DFT results

ordered In0.375Ga0.625Se0.625S0.375 (space group P3m1) | B1WC | calculated electronic band gap: 1.60 eV
ordered Cd0.8Zn0.2S0.2Te0.8 (space group R3m), -0.5% biaxial strain in the (11-20) plane | HSE06 | calculated Eg (direct): 1.173 eV | energy difference ΔE with respect to the unstrained lattice: 0.378 meV/atom | mean biaxial stress (tension positive): -0.379 GPa
rock salt ZrN | AM05 | volume: 11.8 Å^3/atom [experiment: volume 11.99 Å³/atom (diffraction)]
In4AlGaN6 (space group Pm), +2% uniaxial strain along [100] | PET-OMat-S (machine-learned potential) | lowest optical-branch frequency at the BZ center (negative for an imaginary mode): 80.09 cm^-1
V6CN5 (space group P-3m1) | r²SCAN | DOS within ~0.4 eV of EF: 0.774 states/eV per atom
PbTa2O6 (space group C2/m) | GGA-PBEsol | static dielectric constant κ: 25.8 [experiment: PbTa2O6 (orthorhombic): static permittivity 300 (ceramic, 298 K, small-signal, approximate)]
TaRhPt (space group Imm2) | PET-OMAD-S (machine-learned potential) | G_VRH: 89.48 GPa | VRH Young's modulus: 240.2 GPa | VRH Poisson's ratio: 0.342 | polycrystalline longitudinal sound velocity: 4.627 km/s | polycrystalline transverse sound velocity: 2.265 km/s | θD^el: 305.8 K
MnPd2Pt (space group P4/mmm) | HSE06 (remark: without LO-TO splitting) | maximum zone-center phonon frequency (no LO-TO splitting): 217 cm^-1
Hf2NbSe2Te4 (space group P3m1), +1% uniaxial strain along [11-20] | rVV10 (remark: without LO-TO splitting) | maximum zone-center phonon frequency (no LO-TO splitting): 230 cm^-1
Mg3Cd3Se2Te4 (space group P3m1) | LMBJ | harmonic average of the effective mass of holes over crystal directions: 0.470 m₀
Pd5Ge (space group C2/m), on the lattice of Ni5Ge | GGA-PBEsol | DOS within ~0.2 eV of EF: 0.566 states/eV per atom
ordered Ta0.5Nb0.5Mo4 (space group Cmmm), -1% biaxial strain in the (001) plane | r²SCAN | d_max from Nb to its first coordination shell: 2.792 Å | perpendicular strain ε⊥ along the (001) normal: 0.930 %